| formula | space group | case | functional | remark | result | expt. |
|---|---|---|---|---|---|---|
| lead sulfide (PbS) | Cmcm, orthorhombic | - | DFT (LDA) | - | average volume per atom 24.3 Å^3/atom | PbS (Fm-3m): volume = 25.86 Å³/atom (120 K, diffraction) |
| ScGaN2 | C2/m | +1% biaxial strain in the (001) plane | DFT (LDA) | - | strain-induced change in total energy 2.575 meV per atom; average in-plane stress (tensile positive) 3.949 GPa | - |
| TiSn3S7Te | R3m, rhombohedral | (0001) in-plane biaxial strain of +1.5% | PET-MAD-S 1.6 (machine-learned potential) | - | average volume per atom 24.6 Å^3/atom | - |
| Zr3GeO8 | P2/m, monoclinic | - | SCAN | doubtful: it includes the strain energy of another functional's geometry | E_form -3.25 eV/atom | - |
| SnGeO4 | Pmn21 | +1.5% uniaxial strain along [100], other dimensions held | revPBE+D3 | - | me* 0.15 m_0 | - |
| Li6SbPTe8 | Amm2, orthorhombic | - | DFT-r2SCAN | - | average volume per atom 29.5 Å^3/atom | - |
| Al3As2Sb | Imm2, orthorhombic | - | rev-vdW-DF2 | - | me* 0.34 m_0 | - |
| ordered In0.5Ga0.25Al0.25As | Pmm2, orthorhombic | (010)-plane biaxial strain: +3.6%, cell clamped out of plane | DFT-PBEsol | - | strain-induced change in total energy 26.87 meV per atom; average in-plane stress (tensile positive) 4.445 GPa | - |